{"formula": "RhVO4", "sg": "Pnc2", "case": "spin-unpolarized", "xc": "r2SCAN+U", "mean atomic volume [Å³/atom]": 10}
{"formula": "α-BiTaO4", "xc": "HSE06 hybrid DFT", "calculated minimum vertical gap between the valence and conduction bands [eV]": 4.57, "calculated energy gap including spin-orbit interaction [eV]": 4.27, "ρ_calc [g/cm³]": 9.04, "energy above the lowest-energy combination of other phases [meV/atom]": -34, "experiment": "BiTaO4 (P-1): band gap 2.77 eV (powder, UV-visible diffuse reflectance); BiTaO4 (phase not stated): band gap 2.6 eV, density 9.149 g/cm³ (from XRD lattice parameters)"}
{"formula": "CdAs2", "sg": "I4122", "xc": "r2SCAN meta-GGA", "mean atomic volume [Å³/atom]": 25}
{"formula": "Bi4Ta2O11", "sg": "P-1", "xc": "HSE06 hybrid DFT", "mean atomic volume [Å³/atom]": 15}
{"formula": "Si5As6H2", "sg": "I-43m", "xc": "r2SCAN meta-GGA", "static relative permittivity": 10}
{"formula": "Hf4Ni4GaGe2Sb", "sg": "I-42m", "xc": "r2SCAN meta-GGA", "ρ_calc [g/cm³]": 10.44, "energy above the lowest-energy combination of other phases [meV/atom]": 9, "cohesive energy [eV per atom]": 5.52}
{"formula": "Ni2Be2P", "sg": "P3m1", "xc": "r2SCAN meta-GGA", "electrical resistivity due to phonon scattering at 300 K in the direction of highest conductivity, calculated with r²SCAN [μΩ cm]": 8.30, "ρ_max/ρ_min over crystal directions in r2SCAN": 1.09, "electrical resistivity due to phonon scattering at 77 K, calculated with Ziman's formula and the r2SCAN functional [μΩ cm]": 0.67, "phonon-limited temperature coefficient of resistivity α (300 K) [% per K]": 0.427, "Drude mean free time of electrons at 300 K from the r2SCAN functional [fs]": 20.5, "r2SCAN plasma frequency [eV]": 5.28}
{"formula": "Cr9O14", "sg": "R32", "xc": "r2SCAN+U", "mean atomic volume [Å³/atom]": 11}
{"formula": "D024 ZrPt3", "sg": "P63/mmc", "xc": "HSE06, intrinsic part, bands filled at 300 K", "intrinsic spin Hall conductivity calculated with HSE06 [ħ/e S/cm]": 52}
{"formula": "Ca5MgZn8O2N8", "sg": "P63mc", "case": "gap: HSE06, wavelength: 193, period: 100, width: 30, height: 170", "xc": "Meep, on r2SCAN with the gap of HSE06", "extinction ratio of the wire-grid polariser at a wavelength of 193 nm [dB]": 52.6, "wire-grid transmission for the passed polarisation at 193 nm [%]": 23}
{"formula": "MnAg3", "sg": "I4/mmm", "xc": "DFT (PBEsol)", "phonon-limited resistivity along the most conductive direction at 300 K [μΩ cm]": 6.23, "unsigned mean current spin polarisation with phonon scattering alone [%]": 0.00, "maximum spin polarization of the phonon-limited current over all directions [%]": 0.00}
{"formula": "MgZn2O3", "sg": "Cmc21", "xc": "HSE06 hybrid DFT", "calculated bandgap energy [eV]": 3.4, "experiment": "MgZn2O3 (alloy, P63mc): band gap 3.99 eV (film, optical transmission)"}